Simulation summary

MS-B86bl run on AgF2 (Immm), +4.5% biaxial strain in the (010) plane, other dimensions held finished: mean density of states in a window of roughly ±0.2 eV centred on E_F = 0.427 states/eV per atom, average v_F = 2.730 10⁵ m/s
DFT (r2SCAN) run on Ba4PtPd (C2/m) finished: volume per atom = 46 Å³/atom
r2SCAN+D3(BJ) run on C4N5S3 (P-1), +1% uniaxial strain along [010] finished: volume per atom = 14 Å³/atom; vs observed: unstrained C4N5S3 (P-1): volume = 13.91 Å³/atom (293 K, diffraction)
BEEF-vdW run on LaMnGe (P4/nmm), +1% uniaxial strain along [001] finished: volume per atom = 22 Å³/atom
PET-OMat-S (machine-learned potential) run on CrAu5 (C2/m), +2% uniaxial strain along [001], other dimensions held finished: strain-induced change in total energy = 2.539 meV atom⁻¹, σ (uniaxial, tension positive) = 2.418 GPa
vdW-DF-cx run on Hf1 N4 W3 (No. 12) finished: volume per atom = 10 Å³/atom
PBEsol+D3(BJ) run on C6 F8 O4 (No. 2), -1.5% uniaxial strain along [100] (remark: doubtful) finished: average electron effective mass = 5.41 m_e
DFT-PBEsol run on Ge4SiC5 (Cm), +1% uniaxial strain along [010] finished: theoretical electronic band gap = 0.0 eV
DFT (r2SCAN) run on As1 I6 In1 K2 (No. 146) finished: theoretical minimum direct band gap = 0.448 eV
r2SCAN+D3(BJ) run on S3 Se1 Ti1 W1 (No. 156), on the lattice of NbWS3Se finished: theoretical electronic band gap = 0.0 eV
r2SCAN+D3(BJ) run on carbon diselenide (No. 136) finished: volume per atom = 31 Å³/atom
DFT (r2SCAN) run on As2 Ba1 Cu6 (No. 123) finished: mean density of states in a window of roughly ±0.2 eV centred on E_F = 0.291 states/eV per atom
HSE06+D3(BJ) run on Hf1 S6 Sn1 Ta1 (No. 156), on the lattice of HfTaSnSe6 (remark: doubtful: the run may have ended in a false, metastable or unconverged electronic or spin state) finished: mean density of states in a window of roughly ±0.2 eV centred on E_F = 0.133 states/eV per atom
PET-OMat-S (machine-learned potential) run on ordered Hf₀.₅Ti₀.₅Zr₂Si₂ (No. 83) finished: B_0 = 135 GPa
DFT (r2SCAN) run on Ag5 Pd4 (No. 71), +3% biaxial strain in the (100) plane (remark: doubtful) finished: strain-induced change in total energy = 18.57 meV atom⁻¹
SevenNet-l3i5 (machine-learned potential) run on Al2SSeTe (Cm) finished: volume per atom = 27 Å³/atom
DFT (r2SCAN) run on Co1 Pt3 Si8 Ti2 W2 (No. 12), at 16 GPa finished: volume per atom = 13 Å³/atom
r2SCAN+rVV10 run on Pb3 S5 Zn2 (No. 160) finished: direction-averaged hole mass m_h (harmonic mean) = 0.715 m_e
DFT-PBEsol run on ordered Ba₀.₅Sr₀.₅ZrO₃ (No. 44) finished: average electron effective mass = 0.65 m_e
MACE-MPA-0 (machine-learned potential) run on Ta3NbW2Co2 (Pmm2) finished: ΔE_f = -0.1 eV per atom
PBEsol+D3(BJ) run on C₄H₁₂P₁₀S₈ (No. 2) finished: average electron effective mass = 1.12 m_e
PET-OMat-S (machine-learned potential) run on Mn1 Pd4 (No. 2), -0.5% uniaxial strain along [010] finished: volume per atom = 15 Å³/atom
hybrid DFT (HSE06) run on C3 Cr1 Si1 Ti1 (No. 156) finished: net magnetic moment μ = 0.3 μB per atom
DFT (r2SCAN) run on indium arsenate (No. 14) finished: Debye characteristic temperature from elastic data = 603.5 K
HSE06+BSE run on M'-YTaO4 (P2/c), +2.4% shear strain between [100] and [010] finished: binding energy E_b of the lowest-energy direct exciton = 1.097 eV, spectral position of the lowest-energy bright exciton = 5.500 eV, index of refraction at 589 nm (excitons included) = 2.183
GFN1-xTB (tight binding) run on Ge8 Si3 Sn1 (No. 156) finished: volume per atom = 24 Å³/atom
MACE-MPA-0 (machine-learned potential) run on Cd2 Pb3 S6 Sn1 (No. 164) (remark: without LO-TO splitting) finished: highest Γ-point phonon frequency = 263 cm^-1
DFT (r2SCAN) run on F1 K3 O4 (No. 139) finished: volume per atom = 17 Å³/atom
DFT (r2SCAN) run on Au7Pt (I4/mmm) finished: volume per atom = 17 Å³/atom
HSE06+D3(BJ) run on Cu2Te (P4/nmm) finished: theoretical electronic band gap = 0.0 eV; vs observed: Cu2Te (hexagonal): band gap = 1.1 eV (300 K, direct, uncertain)
SevenNet-0+D3(BJ) (machine-learned potential) run on Al3 F4 S4 Sc1 (No. 156), on the lattice of Al3GaS4F4 finished: B_0 = 31 GPa
PBEsol+DMFT run on Ag4 Ge2 Mn1 Ni1 S8 (No. 38) finished: highest long-lived on-site d-electron moment in the paramagnetic (PM) phase = 4.433 μB, highest instantaneous on-site magnetic moment of the d electrons = 4.485 μB